Calculations on ordered Ba0.5Sr0.5TiO3 (Cm) (+1.6% biaxial strain in (010), no Poisson relaxation) with GGA-PBEsol yield an average electron effective mass of 1.05 m_0.

In the lab, GaN (P63mc) shows a volume of 11.52 Å³/atom (diffraction). With GGA-PBEsol, we obtain for GaN (P-6m2) a cell volume per atom of 10.1 A^3/atom.

As measured, unstrained MgLa2Ni2 (Mo2FeB2 type, P4/mbm) has a = 7.645 Å. Calculations on MgLa2Ni2 (P4/mbm) (+1% biaxial strain parallel to (001)) with GGA-PBEsol yield a cell parameter a of 7.565 Å, a unit-cell parameter c of 3.817 Å, a density of 6.377 g/cc, a mean distance to the closest neighbouring atom of 2.812 Å, a shortest La–X distance (X in the first shell) of 2.927 Å and a maximum distance from La to its first-shell neighbors of 2.946 Å.

Calculations on Mn2ZnS3 (C2/m) (C2/m ordering) with GGA-PBEsol (remark: not the ground state) yield a net magnetic moment μ of 1.49 μ_B/atom.

Calculations on a 2D sheet of Zr2WVSe8 with LDA yield a spin polarisation near the Fermi level of 14.92 % and a largest on-site spin moment of 0.821 μB.

Calculations on Na2CuF4 (P21/c) with SCAN yield a net magnetic moment μ of 0.14 μ_B/atom.

With GGA-PBEsol, we obtain for La2Ni2I (P-6m2) (-2.25% biaxial strain parallel to (11-20)) a (11-20) out-of-plane strain of 2.849 %.

Calculations on InP3O9 (Cc) (+0.8% biaxial strain parallel to (001)) with PBE+D3(BJ) yield an average electron effective mass of 0.64 m_0.

With LDA, we obtain for tetragonal BiOBr (P4/nmm) (+1.6% biaxial strain parallel to (001)) an average electron effective mass of 0.42 m_0.

Calculations on ordered MnSe0.5Te0.5 (P3m1) with LDA (remark: not the ground state; doubtful) yield a density of electronic states g(E) within roughly 0.2 eV on either side of the Fermi level of 0.486 states/eV per atom and a spin polarisation near the Fermi level of -47.33 %.

With PET-OMAD-S (machine-learned potential), we obtain for MgCd2 (Fd-3m) a GH of 15.18 GPa, a polycrystalline Young's modulus (Hill) of 41.63 GPa, an elastic stiffness constant C11 of 64.91 GPa, an elastic stiffness constant C12 of 48.17 GPa, an elastic stiffness constant C44 of 22.61 GPa and a ν_VRH of 0.371.

With r²SCAN+D3(BJ), we obtain for ordered In0.625Ga0.375Se (P3m1) (shear strain of +3.6% between the [0001] and [1-100] directions) a calculated band gap of 0.78 eV.